Compound; Space group; System; Functional; Remark; Result; expt.
In1 N2 Sc1; P-4m2; -; DFT-r2SCAN; -; average volume per atom 15.0 Å^3/atom; -
Co4 Cs2 S1 Se3; Amm2; -; GAM; doubtful; ΔH_f -0.25 eV atom⁻¹; -
Ag1 Al2 La1 Zn1; I-4m2; -; DFT-r2SCAN; -; "volumetric mass density 5.833 g/cm3; avg. NN distance r_NN 2.753 Å; cell parameter a 4.426 Å; unit-cell parameter c 10.64 Å; average of the 4 shortest interatomic distances from the Ag site 2.601 Å"; -
Cs2TlVSe4; I-42m; -2.25% uniaxial strain along [110], other dimensions held; DFT-r2SCAN; -; "strain energy E_s 1.274 meV/atom; uniaxial stress (tension positive) -0.516 GPa"; -
Ba1 Ca1 Mg2; P4/mmm; -; DFT-r2SCAN; -; "DOS within ~0.2 eV of E_F 0.885 states/eV per atom; average band velocity magnitude at E_F 4.119 10⁵ m/s"; -
Al1 As2 Ga1; Pmm2; -; DFT-r2SCAN; -; ΔH_f -0.54 eV atom⁻¹; -
Mg2SiO4; Fd-3m; +3% uniaxial strain along [111]; PET-MAD-S 1.6 (machine-learned potential); -; "strain energy E_s 8.557 meV/atom; uniaxial stress (tension positive) 9.696 GPa"; -
Ga1 Rh2 Si2; C2/m; -; MGGAC; -; DOS within ~0.4 eV of E_F 0.245 states/eV per atom; -
F6 Pd1 Ru1; R-3; -; DFT-r2SCAN; -; min. optical phonon freq. at Γ (imag. as negative) -857.2 cm^-1; -
Mg2TiGeO6; C2/m; on the lattice of Mg2SiGeO6; DFT-PBEsol; doubtful: two programs disagree under PBEsol; ε_s 92.5; -
Mg2Hg2Zn3Te7; R3m; -; DFT-HSE06; without LO-TO splitting; highest phonon wavenumber at q = 0 (without LO–TO splitting) 281 cm^-1; -
Al1 C2 Hf2 Zr3; P3m1; lattice fixed to that of Zr3Ta2AlC2; DFT-HSE06; -; theoretical band gap 0.00 eV; -
Hg1 W8; I4/mmm; -; DFT-r2SCAN; without LO-TO splitting; highest phonon wavenumber at q = 0 (without LO–TO splitting) 214 cm^-1; -
bromellite (BeO); -; uniaxially strained by -2.25% along [0001], zero transverse strain; B3PW91; -; theoretical band gap 10.01 eV; unstrained BeO (wurtzite, P63mc): band gap 10.6 eV
CsGeSbCl6; P312; -; DFT (LDA); without LO-TO splitting; highest phonon wavenumber at q = 0 (without LO–TO splitting) 253 cm^-1; -
Al2Ga3BP6; Pmm2; -; PET-MAD-S 1.6 (machine-learned potential); -; bulk modulus B 90 GPa; -
Tl2InH3F6; C2/m; -; DFT (LDA); doubtful: it includes the strain energy of another functional's geometry; TlHF2–InHF2 mixing energy (R-3m endmembers as reference) -0.387 meV/atom; -
Ge2 Nb1 Sb2 Zr1; P4mm; -; DFT-r2SCAN; -; ΔH_f -0.51 eV atom⁻¹; -
In3 N1 P2; Imm2; -; HSEsol; -; theoretical minimum direct band gap 0.170 eV; -
D022 VNi3; -; -; DFT-HSE06; -; average volume per atom 10.8 Å^3/atom; volume 11.31 Å³/atom (diffraction)
Cd2 Mg1 Te4 Zn1; Cm; (010) in-plane biaxial strain of -1.5%; DFT-HSE06; -; theoretical band gap 1.97 eV; -
Cu1 Ge1 Ta1; I4/mmm; -; DFT-r2SCAN; -; average volume per atom 14.6 Å^3/atom; -
Pb2Sn2SeSTe2; Pm; -; DFT-r2SCAN; doubtful; electron effective mass m* 0.22 m0; -
Au1 Cu1 S1; Cmcm; -; MACE-MPA-0 (machine-learned potential); -; ΔH_f -0.09 eV atom⁻¹; -